YW4Cu3O12 (Im-3) was studied in PBEsol, where its ΔH_f equals -1.7 eV per atom.
Co2FeSi (Fm-3m) was studied in r²SCAN, where its net magnetization equals 1.5 μB per atom. Experiment gives it a saturation moment per atom of 1.5 μB (Heusler L2_1, low temperature magnetometry).
BI3 (P6_3/m) (at 8 gigapascals) was studied in HSE06+D3, where its a equals 6.335 Å, its cell length c equals 6.231 Å, its ρ equals 6.004 g/cm3, its average nearest-neighbor distance ⟨d_NN⟩ equals 2.080 Å, its shortest I–neighbor distance in the first coordination shell equals 2.080 Å and its maximum first-shell bond length around iodine equals 2.080 Å. Experiment gives BI3 (BCl3 type, P63/m) at ambient pressure a = 7 Å. Experiment gives BI3 (P63/m) at ambient pressure a density of 3.96 g/cm³ (298 K).
Within SCAN+rVV10, Pd2Pb (P63/mmc) is found to have a density of states within about 0.2 eV of the Fermi energy of 0.464 states/eV per atom.
Within M08-SO, TiZr3S4Se4 (P3m1) is found to have a theoretical energy gap of 3.1 eV.
Within PET-OMAD-S+D3(BJ) (machine-learned potential), C6H10INPbS2 (P-1) is found to have a volume per atom of 11 Å³ per atom.
Within rVV10, C34H22S4 (C2/m) (at 0.5 gigapascals) is found to have a volume per atom of 10 Å³ per atom. When C34H22S4 (C2/m) at ambient pressure is measured, the volume is 11.16 Å³/atom (150 K, diffraction).
Within HSE06, BaNa2GeSSe3 (Cm) is found to have a volume per atom of 27 Å³ per atom.
RaAgSF (P4/nmm) was studied in PBEsol, where its K_0 equals 59 GPa.
Sc4Zr2Al2SiC (I4/mmm) was studied in PBEsol, where its density of states within about 0.2 eV of the Fermi energy equals 0.469 states/eV per atom.
Within HSE06, FeSn2C6P6 (P-31m) is found to have a theoretical minimum direct band gap of 1.432 eV.
TiTe (P-6m2) was studied in RPA@r²SCAN, where its ΔH_f equals -0.7 eV per atom.